Computed values

We ran DFT-PBE on epsilon-TaN in P-62m (ε_biax = +1.5% in the (10-10) plane, all other strains zero) and found that its calculated band gap is 0.0 eV. In the lab, unstrained TaN (ε, hexagonal, P-62m) shows a band gap of 0 eV (a metal, no gap).
When tetragonal Al4Ba in I4/mmm (under biaxial strain of +3% in the (001) plane) is calculated with DFT (LDA), the calculated band gap is 0.0 eV.
When trigonal Nb2TaNa3O9 in P-3m1 (under biaxial strain of +2% in the (0001) plane) is calculated with HSE06@PBE, the calculated band gap is 3.5 eV.
When monoclinic GeSiN2O in Cm (+3% uniaxial strain parallel to [010]) is calculated with HSE06@PBE, the calculated band gap is 4.6 eV.
When CuAlSiO4 in I212121 (at 3 GPa) is calculated with DFT-PBEsol, the calculated band gap is 1.1 eV.
We ran WC on potarite (HgPd) (under biaxial strain of +1.5% in the (001) plane) and found that its calculated band gap is 0.0 eV.
We ran DFT-PBE on hexagonal SnMgNa2 in P6_3/mmc (-1% uniaxial strain parallel to [0001]) and found that its calculated band gap is 0.0 eV.
When MgHgF4 in Cmmm (-0.8% biaxial strain in the (100) plane) is calculated with HSE06@PBE, the calculated band gap is 4.1 eV.
We ran LDA (VWN) on tetragonal WGeSi in I4mm (+1.12% [100]/[001] shear strain) and found that its calculated band gap is 0.0 eV.
We ran DFT-PBE on cubic NiScSb in F-43m (lattice fixed to that of HoNiSb) and found that its calculated band gap is 0.3 eV. In experiments on unstrained NiScSb (F-43m), the band gap is 0.38 eV (Arrhenius fit of resistivity).
We ran DFT-HSE06 on cubic ScK3I6 in Fm-3m and found that its calculated band gap is 3.6 eV.
When a two-dimensional (2D) nanosheet of TaHfSe2Te2 (uniaxial strain of +4% parallel to the shortest primitive vector) is calculated with WC, the calculated band gap is 0.0 eV.
We ran SCAN on cubic Zr2BiNaO6 in Fm-3m and found that its calculated band gap is 1.0 eV.
When β-BiI in C2/m is calculated with HSE06@PBE, the calculated band gap is 0.9 eV. Experimentally, it has a band gap of 0.09 eV (ARPES).
When monoclinic NbHfCN in P2/m is calculated with r2SCAN+D3(BJ), the calculated band gap is 0.0 eV.
We ran HSE03 on tetragonal Hf3Sr4O10 in I4/mmm and found that its calculated band gap is 5.0 eV.